Computed values

Ni3AuCu2Sn2 (Pm)
functional: revPBE
V/N: 15.0 Å3/atom

hexagonal MoSiC2 (No. 186)
functional: DFT-PBE
V/N: 11.8 Å3/atom

Pt2CoNiSi4 (Pm)
functional: MACE-MPA-0 (machine-learned potential)
V/N: 13.6 Å3/atom

cubic yttrium silver boride YAg3B (No. 221)
functional: PET-OMat-S (machine-learned potential)
isotropic shear modulus μ (Hill approximation): 31.09 GPa
Young's modulus (Voigt–Reuss–Hill average): 84.30 GPa
elastic stiffness c11: 184.6 GPa
elastic stiffness c12: 53.88 GPa
elastic stiffness c44: 17.94 GPa
Poisson's ratio (Hill): 0.356

cubic cesium potassium tin chloride CsKSnCl6 (No. 216), ε_[001] = -0.8%, uniaxial
functional: MACE-MPA-0 (machine-learned potential)
strain energy per atom: 0.067 meV per atom
longitudinal stress in uniaxial tension (+) or compression (−): -0.081 GPa

cubic cesium gold gallium chloride Cs2AuGaCl6 (No. 225)
functional: DFT-PBEsol
V/N: 26.0 Å3/atom

orthorhombic hafnium vanadium oxide HfVO4 (No. 26)
functional: DFT (LDA)
remark: doubtful
spin polarisation of the electronic states near the Fermi level: 46.46 %

La2NiSnO6 (P4/mmm)
functional: DFT-PBEsol
V/N: 12.4 Å3/atom

orthorhombic LiScSTe (No. 25), ε_biax = -3% in the (001) plane, all other strains zero
functional: RPBE
calculated band-gap energy: 0.00 eV

monoclinic lanthanum lithium gold oxide La3LiAu2O6 (No. 12)
functional: MACE-MPA-0 (machine-learned potential)
lowest Γ-point phonon frequency excluding acoustic modes (imaginary reported as negative): 43.86 cm^-1

LuYTa2O8 (P2)
functional: revPBE
V/N: 12.7 Å3/atom

tetragonal intermetallic Co3Ni4Cu (No. 99), ε_[100] = +2%, uniaxial
functional: DFT-PBE
magnetic moment: 0.92 μB/atom

rhombohedral lithium rhodium fluoride LiRhF6 (No. 148)
functional: DFT-r2SCAN
near-Fermi-level density of states (DOS, window half-width ≈ 0.2 eV): 0.768 states/eV per atom
spin polarisation of the electronic states near the Fermi level: -100 %
largest on-site spin moment: 1.241 μB

Ge2MoCrTe6, sheet, +2% biaxial strain in its plane
functional: DFT-r2SCAN
electron affinity χ: 4.77 eV

Mg4S2SeTe (P3m1)
functional: DFT-HSE06
calculated direct band gap: 2.265 eV

fluorite-type PtSn2, ε_biax = -2.4% in the (001) plane, all other strains zero
functional: DFT-PBEsol
average nearest-neighbour interatomic distance: 2.749 Å
shortest Sn–neighbor distance in the first coordination shell: 2.749 Å
longest Sn–X distance (X = first-shell neighbor): 2.749 Å

tetragonal zirconium oxide (No. 137), +1% uniaxial deformation along [001], cell otherwise fixed
functional: PET-MAD-S 1.6 (machine-learned potential)
strain energy per atom: 1.013 meV per atom
longitudinal stress in uniaxial tension (+) or compression (−): 2.822 GPa

tetragonal strontium niobium titanium oxide Sr2NbTiO6 (No. 123), strained +2.25% in shear between [110] and [001]
functional: optB88-vdW
calculated band-gap energy: 0.00 eV

cubic Ge5C3 (No. 215), ε_[001] = -2%, uniaxial
functional: PET-OMat-S (machine-learned potential)
remark: without LO-TO splitting
top zone-centre optical mode: 605 cm^-1

HfTi3O8 (C222), at 16 GPa
functional: RPBE
V/N: 11.6 Å3/atom

hexagonal nickel antimonide Ni3Sb (No. 194)
functional: DFT-PBE
V/N: 13.0 Å3/atom
experiment: Ni3Sb (Pmmn): volume 13.02 Å³/atom (diffraction)

hexagonal intermetallic LiIr (No. 187)
functional: DFT-PBE
remark: doubtful
near-Fermi-level density of states (DOS, window half-width ≈ 0.2 eV): 0.604 states/eV per atom

Bi3Sb3Se2STe6, isolated sheet, +4.5% in-plane uniaxial strain perpendicular to the shortest lattice vector
functional: PET-OMAD-S (machine-learned potential)
strain energy per atom: 6.875 meV per atom
uniaxial stress (tension positive): 1.601 N/m

trigonal VSn3S7Se (No. 156), ε_biax = +2% in the (0001) plane, all other strains zero
functional: DFT (LDA)
near-Fermi-level density of states (DOS, window half-width ≈ 0.4 eV): 0.319 states/eV per atom
spin polarisation of the electronic states near the Fermi level: 69.62 %
largest on-site spin moment: 1.605 μB

BiSbTe3, isolated sheet, -3% in-plane biaxial strain
functional: PBEsol+D3
remark: doubtful
electron affinity χ: 3.79 eV

trigonal yttrium scandium indium nitride YScInN3 (No. 156), -1.6% isotropic strain within the (11-20) plane
functional: DFT-PBEsol
V/N: 12.3 Å3/atom

NaSbSe2 (R-3m)
functional: HSE06@PBE
calculated band-gap energy: 1.16 eV
experiment: NaSbSe2 (Fm-3m): band gap 1.3 eV (298 K, approximate)

orthorhombic tantalum niobium carbide Ta3NbC4 (No. 47), ε_[001] = +1.5%, uniaxial
functional: PET-MAD-S 1.6 (machine-learned potential)
strain energy per atom: 2.017 meV per atom
longitudinal stress in uniaxial tension (+) or compression (−): 3.966 GPa

trigonal W2Mo2SSe7 (No. 156), -1.6% isotropic strain within the (0001) plane
functional: PBE+D3(BJ)
V/N: 19.0 Å3/atom

rock-salt VN (Fm-3m)
functional: PET-MAD-S 1.6 (machine-learned potential)
heat of formation: -1.18 eV atom⁻¹
experiment: formation enthalpy -217.1 kJ/mol (cubic, 298 K)

rhombohedral magnesium zinc oxide MgZnO2 (No. 160), under 2 GPa
functional: DFT-PBEsol
static dielectric constant ε0: 7.4

tetragonal AlH2F (No. 123), in the GaH2F lattice
functional: PET-MAD-S 1.6 (machine-learned potential)
remark: without LO-TO splitting
top zone-centre optical mode: 1764 cm^-1